- NO$_2$ [P-3m1, #164]: r2SCAN+rVV10 mean atomic volume 12.7 Å^3/atom; vs experiment: NO2 (P21/c): volume 13.54 Å³/atom (228 K, diffraction)
- NaAlCrO5 [P21], no spin: r2SCAN+U mean atomic volume 14.8 Å^3/atom
- CoCs$_2$Se$_2$ [Ibam, #72]: r2SCAN+rVV10 mean atomic volume 34.3 Å^3/atom
- Ag$_2$CsF$_7$ [C2/c, #15], without spin polarization: r²SCAN mean atomic volume 17.7 Å^3/atom
- BaSrMnWO6 [F-43m]: r2SCAN+U mean atomic volume 13.5 Å^3/atom
- ZnPd$_3$Y$_2$Si$_2$ [P2$_1$, #4]: r²SCAN mean atomic volume 17.6 Å^3/atom
- Os$_4$CaKP$_4$ [Cmmm, #65]: r2SCAN+rVV10 mean atomic volume 17.9 Å^3/atom
- Tl$_3$Sm$_4$Si$_2$ [Cmmm, #65]: PBEsol mean atomic volume 24.8 Å^3/atom
- Na2AuF5 [Immm]: r²SCAN mean atomic volume 14.0 Å^3/atom
- AlZnY [Cmcm, #63]: r²SCAN mean atomic volume 19.5 Å^3/atom
- CrLuSe$_3$ [Cmcm, #63]: r²SCAN mean atomic volume 20.9 Å^3/atom
- MgWO4 [P63mc]: HSE06 mean atomic volume 26.0 Å^3/atom; vs experiment: MgWO4 (P2/c): volume 11.00 Å³/atom (diffraction)
- Ta$_2$Hf$_3$Mn$_2$O$_{13}$ [Cm, #8]: PBE mean atomic volume 13.9 Å^3/atom
- NiPS$_3$ [C2/m, #12]: r2SCAN+rVV10 mean atomic volume 18.5 Å^3/atom
- Cs2PtF6 [P-3m1]: PBE mean atomic volume 20.4 Å^3/atom
- Ni$_3$Li [Pm-3m, #221]: r²SCAN mean atomic volume 10.5 Å^3/atom
- CoP$_3$ [Im-3, #204]: r2SCAN+rVV10 mean atomic volume 14.1 Å^3/atom; vs experiment: volume 14.33 Å³/atom (diffraction)
- Ba$_3$Ti$_2$O$_8$ [P1, #1]: r²SCAN mean atomic volume 14.7 Å^3/atom
- LaRhTl2 [Cmcm]: PBE mean atomic volume 24.9 Å^3/atom
- Eu$_3$GeS$_4$Br$_2$ [P31m, #157]: r2SCAN+rVV10 mean atomic volume 28.8 Å^3/atom
- Cu$_3$Mn$_3$SiAs$_2$ [P-62m, #189]: r²SCAN mean atomic volume 14.4 Å^3/atom
- ThPt2Ge2 [I4/mmm]: r²SCAN mean atomic volume 19.4 Å^3/atom
- Pt$_2$RhFeMn$_2$ [P4/nmm, #129]: r²SCAN mean atomic volume 14.3 Å^3/atom
- GaZnRh$_4$Li$_2$ [P4/mmm, #123]: r²SCAN mean atomic volume 12.8 Å^3/atom
- Ag2AcLaAs4 [#8]: r2SCAN+rVV10 mean atomic volume 23.3 Å^3/atom
- RbVF3 [Pm-3m]: HSE06 mean atomic volume 14.8 Å^3/atom; vs experiment: volume 14.63 Å³/atom (diffraction)
- CdRbBr$_3$ [P6$_3$/mmc, #194]: HSE06 mean atomic volume 35.2 Å^3/atom
- AgLiO$_2$ [I4$_1$22, #98]: r²SCAN mean atomic volume 11.6 Å^3/atom
- BeSiO2F2 [P-421m]: rev-vdW-DF2 mean atomic volume 10.6 Å^3/atom
- Ni$_2$Rb$_2$Br$_3$Cl$_3$ [P6$_3$/mmc, #194]: r2SCAN+rVV10 mean atomic volume 25.7 Å^3/atom
- anti-Ruddlesden-Popper Ba$_4$Sb$_2$O [I4/mmm, #139]: r²SCAN mean atomic volume 36.5 Å^3/atom; vs experiment: volume 33.55 Å³/atom (diffraction)
- BiSmS [P4/nmm, #129]: r2SCAN+rVV10 mean atomic volume 28.2 Å^3/atom